Simulation summary

| Crystal | Symmetry | Case | Method | Remark | Result | measured |
|---|---|---|---|---|---|---|
| Sn3Te | P4/mmm | Pb on the Sn site (next to 4 Sn and 2 Te), 1 out of 24 | PET-OMat-S (machine-learned potential) | - | energy of substitution -0.01 eV | - |
| ZrS2 (100) | P21/m | film thickness 4.8 Å | HSE | - | electron affinity χ 4.75 eV | - |
| Mo2AsS2 | P-1 | neutral As monovacancy, 30-atom supercell, elemental reference states | DFT-LDA | doubtful: it includes the strain energy of another functional's geometry | formation enthalpy 2.22 eV | - |
| MgHf4N5 (100) | I4/m | film thickness 10.6 Å | GGA-PBEsol | - | density of electronic states g(E) within roughly 0.2 eV on either side of the Fermi level 0.327 states/eV per atom | - |
| ScSbSe (110) | P4/nmm | film thickness 8.0 Å | r²SCAN | - | density of electronic states g(E) within roughly 0.2 eV on either side of the Fermi level 0.499 states/eV per atom | - |
| ThAu2In | Fm-3m | - | r²SCAN | - | V/N 22.8 Å³ per atom | volume = 22.09 Å³/atom (diffraction) |
| Ba2LaAu (110) | P4mm | film thickness 11.1 Å | HSE | - | work function 2.36 eV | - |
| Te (110) | Pm-3m | film thickness 8.9 Å | DFT-LDA | - | work function 4.93 eV | Te (A8, P3121): work function = 4.73 eV (thermionic) |
| MnCoPd6 | P4/mmm | neutral Pd vacancy (next to 4 Co and 8 Pd), 32-atom cell, from the pure elements | HSE | doubtful: it includes the strain energy of another functional's geometry | formation enthalpy 1.44 eV | - |
| Pd2BiO4 | P-1 | - | DFT-LDA | - | density of electronic states g(E) within roughly 0.4 eV on either side of the Fermi level 0.234 states/eV per atom | - |
| TiNb7 | I4/mmm | - | r²SCAN | - | density of electronic states g(E) within roughly 0.2 eV on either side of the Fermi level 1.562 states/eV per atom | - |
| La2Se3 (0001) | R-3c | film thickness 9.8 Å | r²SCAN | - | ionization potential 7.08 eV | - |
| Si2C | Cm | N on the C site (site 3 of 4), x_N = 8.33% | HISS | - | density of electronic states g(E) within roughly 0.4 eV on either side of the Fermi level 0.077 states/eV per atom | - |
| MnFeB2 | Amm2 | - | GGA-PBEsol | without LO-TO splitting | top zone-centre optical mode 772 cm-1 | - |
| La2Cu3GaGe4 | P-4m2 | In on the Ge site (site 1 of 3), 1 out of 16 | r²SCAN | - | energy of substitution 0.29 eV | - |
| NpAl2 | Fd-3m | Ta substituting for Np, 1 in 8 | GGA-PBEsol | - | density of electronic states g(E) within roughly 0.4 eV on either side of the Fermi level 1.748 states/eV per atom; DOS spin polarization near EF 64.35 %; net magnetic moment of the simulation cell (spin only) 28.73 μB; maximum local spin moment 3.762 μB | - |